{"formula": "Ge2Ti2Te5", "sg": "P-3m1, No. 164", "case": "ε_biax = +1.5% in the (11-20) plane", "xc": "rev-vdW-DF2", "volume [Å³/atom]": 26}
{"formula": "silicon-I", "xc": "PET-OMAD-S (machine-learned potential)", "volume [Å³/atom]": 20, "experimental value": "volume = 20.02 Å³/atom (diffraction)"}
{"formula": "Mo (molybdenum)", "sg": "P63/mmc, No. 194", "xc": "GGA-PBEsol", "volume [Å³/atom]": 16, "experimental value": "Mo (Im-3m): volume = 15.58 Å³/atom (diffraction)"}
{"formula": "RuPdNi2Ge4", "sg": "Pm, No. 6", "case": "ε_biax = +1.5% in the (100) plane", "xc": "MACE-MPA-0 (machine-learned potential)", "volume [Å³/atom]": 15}
{"formula": "Y2ScInN4", "sg": "R3m, No. 160", "case": "ε_biax = -2.4% in the (0001) plane", "xc": "GGA-PBE", "volume [Å³/atom]": 13}
{"formula": "ZrWMo2Se2Te6", "sg": "Pm, No. 6", "xc": "rev-vdW-DF2", "volume [Å³/atom]": 25}
{"formula": "PtNi7Si8", "sg": "Cm, No. 8", "case": "+3% [010] uniaxial strain", "xc": "GFN1-xTB (tight binding)", "remark": "doubtful: it relaxed to a cell whose proportions differ from the given one's by over 8%", "volume [Å³/atom]": 14}
{"formula": "PbGeSi14", "sg": "P-42m, No. 111", "xc": "r²SCAN", "volume [Å³/atom]": 21}
{"formula": "TiW2S3Se3", "sg": "P3m1", "xc": "rev-vdW-DF2", "volume [Å³/atom]": 19}
{"formula": "omega-phase titanium", "xc": "GFN1-xTB (tight binding)", "volume [Å³/atom]": 18, "experimental value": "Ti (P63/mmc): volume = 17.66 Å³/atom (diffraction)"}
{"formula": "GaAlNSb", "sg": "R3m", "xc": "rev-vdW-DF2", "volume [Å³/atom]": 18}
{"formula": "WMoSSe3", "sg": "P3m1, No. 156", "case": "+2% [11-20] uniaxial strain", "xc": "PBE+D3(BJ)", "volume [Å³/atom]": 19}